First-principles data

Q: What does DFT-HSE06 give for B11 AgTi (remark: without LO-TO splitting)?
A: The highest phonon wavenumber at q = 0 (without LO–TO splitting) is 318 1/cm.

Task: estimate the DFT-PBEsol result for ordered Mg0.25Zn0.75S0.5Se0.5 in Fmm2 (cell parameters taken from MgCd3S2Se2) (remark: without LO-TO splitting).
Answer: highest phonon wavenumber at q = 0 (without LO–TO splitting) 245 1/cm

Q: What does HISS give for Ni5Sc in F-43m (ε_biax = +1.6% in the (111) plane) (remark: without LO-TO splitting)?
A: The highest phonon wavenumber at q = 0 (without LO–TO splitting) is 394 1/cm.

Q: What does PET-MAD-S 1.6+D3(BJ) (machine-learned potential) give for HNbSe2 in R3m (remark: without LO-TO splitting)?
A: The highest phonon wavenumber at q = 0 (without LO–TO splitting) is 1375 1/cm.

Task: estimate the SevenNet-l3i5 (machine-learned potential) result for GaO8V3 in Cm (-1.2% [010] uniaxial strain) (remark: without LO-TO splitting).
Answer: highest phonon wavenumber at q = 0 (without LO–TO splitting) 870 1/cm

Task: estimate the MACE-MPA-0 (machine-learned potential) result for Cr3TiW2 in Amm2 (remark: without LO-TO splitting).
Answer: highest phonon wavenumber at q = 0 (without LO–TO splitting) 272 1/cm

Q: What does PET-OMat-S (machine-learned potential) give for MnPt5 in Cmmm (remark: without LO-TO splitting)?
A: The highest phonon wavenumber at q = 0 (without LO–TO splitting) is 198 1/cm.

Task: estimate the r2SCAN+D3(BJ) result for skippenite (Bi2Se2Te) in R-3m (under an applied pressure of 6 GPa) (remark: without LO-TO splitting).
Answer: highest phonon wavenumber at q = 0 (without LO–TO splitting) 190 1/cm
Experimentally, Bi2Se2Te (rhombohedral tetradymite-type, R-3m) at ambient pressure has a highest zone-centre phonon of 159 cm⁻¹ (300 K, polarised micro-Raman).

Task: estimate the PET-OMat-S (machine-learned potential) result for C4Mo2SiZr in P3m1 (ε_biax = +0.5% in the (10-10) plane) (remark: without LO-TO splitting).
Answer: highest phonon wavenumber at q = 0 (without LO–TO splitting) 728 1/cm

Q: What does vdW-DF-cx give for calcium hexafluorotitanate in Fm-3m (remark: without LO-TO splitting)?
A: The highest phonon wavenumber at q = 0 (without LO–TO splitting) is 649 1/cm.

Task: estimate the DFT-HSE06 result for MgNi2Ga in P4/mmm (remark: without LO-TO splitting).
Answer: highest phonon wavenumber at q = 0 (without LO–TO splitting) 341 1/cm

Task: estimate the DFT (LDA) result for CFe2Ga2Y in P4/mmm (remark: without LO-TO splitting).
Answer: highest phonon wavenumber at q = 0 (without LO–TO splitting) 579 1/cm

Q: What does SevenNet-0 (machine-learned potential) give for Sc2TiAlO in P4/mmm (remark: doubtful: it relaxed to a cell whose proportions differ from the given one's by over 8%; without LO-TO splitting)?
A: The highest phonon wavenumber at q = 0 (without LO–TO splitting) is 381 1/cm.

Q: What does PBEsol+D3(BJ) give for Bi2Cu2O2SSe in P4mm (remark: without LO-TO splitting)?
A: The highest phonon wavenumber at q = 0 (without LO–TO splitting) is 456 1/cm.

Q: What does DFT-HSE06 give for NiPt2W in Pmmm (remark: without LO-TO splitting)?
A: The highest phonon wavenumber at q = 0 (without LO–TO splitting) is 222 1/cm.

Task: estimate the PET-OMat-S (machine-learned potential) result for IrPdSi in F-43m (remark: without LO-TO splitting).
Answer: highest phonon wavenumber at q = 0 (without LO–TO splitting) 349 1/cm

Task: estimate the r2SCAN+rVV10 result for ordered SnW0.5Mo0.5Te4 in P3m1 (remark: without LO-TO splitting).
Answer: highest phonon wavenumber at q = 0 (without LO–TO splitting) 280 1/cm

Q: What does DFT-PBEsol give for δ-AuSn (+0.5% [0001] uniaxial strain) (remark: without LO-TO splitting)?
A: The highest phonon wavenumber at q = 0 (without LO–TO splitting) is 159 1/cm.

Task: estimate the DFT-HSE06 result for ordered Cd0.25Zn0.75S0.25Se0.75 in Cm (remark: without LO-TO splitting).
Answer: highest phonon wavenumber at q = 0 (without LO–TO splitting) 292 1/cm

Q: What does PET-OMAD-S (machine-learned potential) give for Mo2NbRu in Imm2 (remark: without LO-TO splitting)?
A: The highest phonon wavenumber at q = 0 (without LO–TO splitting) is 242 1/cm.

Q: What does DFT-r2SCAN give for Be3SeTe3Zn in Pm (ε_biax = +2% in the (100) plane) (remark: without LO-TO splitting)?
A: The highest phonon wavenumber at q = 0 (without LO–TO splitting) is 503 1/cm.

Task: estimate the PET-OMAD-S (machine-learned potential) result for Ag2K in Imma (remark: without LO-TO splitting).
Answer: highest phonon wavenumber at q = 0 (without LO–TO splitting) 142 1/cm

Task: estimate the DFT-HSE06 result for Ga3AlBi3As in Pm (remark: without LO-TO splitting).
Answer: highest phonon wavenumber at q = 0 (without LO–TO splitting) 319 1/cm

Task: estimate the DFT-HSE06 result for Au3Zn in P4/mmm (remark: without LO-TO splitting).
Answer: highest phonon wavenumber at q = 0 (without LO–TO splitting) 169 1/cm

Task: estimate the DFT-PBEsol result for Hg2Zn3S5 in R3m (remark: without LO-TO splitting).
Answer: highest phonon wavenumber at q = 0 (without LO–TO splitting) 334 1/cm

Q: What does HSE12s give for Y2FeZnC in P4/mmm (+1.2% uniaxial strain along [110]) (remark: without LO-TO splitting)?
A: The highest phonon wavenumber at q = 0 (without LO–TO splitting) is 700 1/cm.

Task: estimate the DFT-r2SCAN result for As2In6P3Sb in Pmm2 (remark: without LO-TO splitting).
Answer: highest phonon wavenumber at q = 0 (without LO–TO splitting) 314 1/cm

Q: What does DFT-PBEsol give for ordered Ga0.4Al0.6P0.2Sb0.8 in R3m (shear strain of +3% between the [0001] and [11-20] directions) (remark: without LO-TO splitting)?
A: The highest phonon wavenumber at q = 0 (without LO–TO splitting) is 411 1/cm.

Task: estimate the DFT-r2SCAN result for AsIn3NP in Imm2 (remark: without LO-TO splitting).
Answer: highest phonon wavenumber at q = 0 (without LO–TO splitting) 409 1/cm

Q: What does DFT-HSE06 give for AlAs4GaIn4P2 in Cm (under biaxial strain of +1.5% in the (001) plane, other dimensions fixed) (remark: without LO-TO splitting)?
A: The highest phonon wavenumber at q = 0 (without LO–TO splitting) is 346 1/cm.

Q: What does DFT-r2SCAN give for LaNiP in I4_1md (cell parameters taken from LaNiAs) (remark: without LO-TO splitting)?
A: The highest phonon wavenumber at q = 0 (without LO–TO splitting) is 267 1/cm.

Task: estimate the DFT-r2SCAN result for N2PbTiZr in Cmcm (cell parameters taken from ZrTiPbO2) (remark: without LO-TO splitting).
Answer: highest phonon wavenumber at q = 0 (without LO–TO splitting) 842 1/cm